DFT results

Ga$_{3}$F$_{8}$ (space group C2/c) / DFT (r2SCAN) / energy of formation: -2.78 eV/atom
ordered CaHf$_{0.5}$Ti$_{0.5}$O$_{3}$ (space group P2$_{1}$/c) / r2SCAN+U / energy of formation: -3.58 eV/atom
TmAgSe$_{2}$ (space group P2$_{1}$2$_{1}$2$_{1}$) / hybrid DFT (HSE06) (remark: without spin-orbit coupling) / complexity factor of the holes in HSE06: 1.0 / hole mass in HSE06, in the lightest direction: 0.42 mₑ / hole mass in HSE06, in the heaviest direction: 0.83 mₑ / least vertical distance from the holes' band to the next, near its edge, in HSE06: 0.28 eV / assured complexity factor of the holes in HSE06: 1.0 / assured density-of-states mass of the holes in HSE06: 0.56 mₑ
Y2Cu2O3HSeS (space group R-3m), (0001) surface / r2SCAN+D4 / surface energy: 0.23 J/m2
LiAgCdSiS$_{4}$(121) surface (space group I$\bar{4}$) / r2SCAN+rVV10 / surface energy: 0.70 J/m2
iron vanadate (space group Cmcm) / r2SCAN+U / bulk modulus: 101 GPa; vs observed: FeVO4 (P2/c): bulk modulus 174 GPa (high-pressure powder XRD)
La$_{3}$Bi$_{5}$O$_{8}$I$_{4}$Br$_{4}$ (space group Cmm2) / DD-RSH-CAM with spin-orbit coupling / calculated band gap: 3.17 eV
Ca$_{6}$HgSn$_{2}$Te$_{9}$ (space group P$\bar{3}$1m) / hybrid DFT (HSE06) / calculated band gap: 0.74 eV
Ba$_{4}$Nb$_{12}$O$_{19}$ (space group I4/mmm) / DFT (r2SCAN) / bulk modulus: 186 GPa
ordered K$_{0.75}$Na$_{0.25}$CuSe (space group Pmm2) / optB86b-vdW / density: 3.78 g/cm³ / energy above competing phases: 91 meV/atom
Ba$_{2}$Mg$_{8}$Mn$_{3}$Rh$_{6}$Pd$_{6}$ (space group R$\bar{3}$m) / r2SCAN+rVV10 / density: 6.95 g/cm³ / cohesive energy: 4.16 eV/atom / states at Fermi level: 0.357 per eV per atom
MnNi$_{6}$Ge$_{6}$ (space group P6/mmm) / DFT (r2SCAN) / energy of formation: -0.21 eV/atom
Mg$_{2}$N (space group P6$_{3}$mc) / r2SCAN+rVV10 / energy of formation: -0.64 eV/atom
NaLiCa2Lu2Si2O8F4 (space group Fdd2), (111) surface / DFT (r2SCAN) (remark: may be polar) / surface energy: 1.23 J/m2
Tc3Sb3As4 (space group Im-3m), (211) surface / RPBE / adsorption energy of H by RPBE: 0.02 eV
Ba$_{2}$AuO$_{3}$(010) surface (space group Cmcm) / r2SCAN+rVV10 / surface energy: 0.83 J/m2